Calculated properties

A (001)-oriented surface of strontium selenate (space group I41/a, #88) (6.1 Å film) was studied in GW (G₀W₀@r2SCAN), where its computed bandgap equals 7.83 eV. Within PBEsol, a (11-20)-oriented surface of Ca2SnTe3 (space group P-3m1, #164) (8.9 Å film) is found to have a computed bandgap of 1.24 eV. Within MS-PBEl, CdMgO10Zn8 (space group Cmmm, #65) (remark: doubtful: the gap is so narrow that the bands may be crossed or inverted) is found to have a computed bandgap of 0.11 eV. Within PBEsol, a (100)-cut slab of AlGa3Zr3 (about 10 Å thick (on the ordered crystal's own axes), with In for the outermost Al) is found to have a computed bandgap of 0.00 eV. Ni2Co5CuAl8 (space group Amm2) was studied in PBEsol, where its computed bandgap equals 0.00 eV. AuIn2Pd8 (space group Immm, #71) was studied in HSE06, where its computed bandgap equals 0.00 eV. Within HSE06, a (001)-oriented surface of Sc3Se (space group Cmcm, #63) (16.9 Å film) is found to have a computed bandgap of 0.00 eV. Within HSE06, a (10-10)-oriented surface of β-strontium cyanamide (5.7 Å film) is found to have a computed bandgap of 1.67 eV. Within HSE06, a (10-10)-oriented surface of AuInYb (space group P-62m, #189) (20.2 Å film) is found to have a computed bandgap of 0.00 eV. Within HSE06, a (101)-oriented surface of Ca5GaZn4 (space group P4/mmm, #123) (14.2 Å film) is found to have a computed bandgap of 0.00 eV. Within HISS+SOC, a (110)-oriented surface of As2Cs2Ga2O (space group C2/m, #12) (7.6 Å film) is found to have a computed bandgap of 2.16 eV. The (010) surface of YSc5S6 (space group C2/m) (11.0 Å film) was studied in AM05, where its computed bandgap equals 0.00 eV. A (100)-oriented surface of layered perovskite potassium tetrafluorozincate (10.2 Å film) was studied in HSE06, where its computed bandgap equals 6.14 eV. Within PBEsol, Pb8SSe5 (space group C2/m, #12) is found to have a computed bandgap of 0.00 eV. Within r²SCAN, a (001)-oriented surface of potassium dichloroiodate (space group C2/c, #15) (8.7 Å film) is found to have a computed bandgap of 2.80 eV. A (100)-cut slab of Ga2La2Mg (about 8 Å thick (on the ordered crystal's own axes), with Si for the outermost Ga) was studied in HSE06, where its computed bandgap equals 0.00 eV. A (101)-oriented surface of PtTe (space group P42/mmc, #131) (10.2 Å film) was studied in PBEsol, where its computed bandgap equals 0.00 eV. Experimentally, bulk PtTe (R-3m) has a band gap of 0 eV (a metal, no gap). Within r²SCAN, ZrAuCu (space group I4mm) is found to have a computed bandgap of 0.00 eV. Within MGGAC, the (001) surface of Zr3Sn (space group Cmcm) (7.7 Å film) is found to have a computed bandgap of 0.00 eV. Experimentally, bulk Zr3Sn (A15, Pm-3n) has a band gap of 0 eV (a metal, no gap). Within HISS, the (100) surface of Cs2PdI2Cl4 (space group I4/mmm) (16.1 Å film) is found to have a computed bandgap of 2.43 eV. A (100)-cut slab of Au3Lu (about 7 Å thick, with Pd for the outermost Au) was studied in HSE06, where its computed bandgap equals 0.00 eV. NiAu3 (space group P4/mmm) was studied in vdW-DF3-opt1, where its computed bandgap equals 0.00 eV. The (110) surface of GaAlSb2 (space group I-42d) (4.3 Å film) was studied in HSE06, where its computed bandgap equals 1.78 eV. wurtz-stannite Ag2CdS4Si was studied in AM05, where its computed bandgap equals 1.00 eV. In the lab, it shows a band gap of 2.56 eV (powder, diffuse reflectance).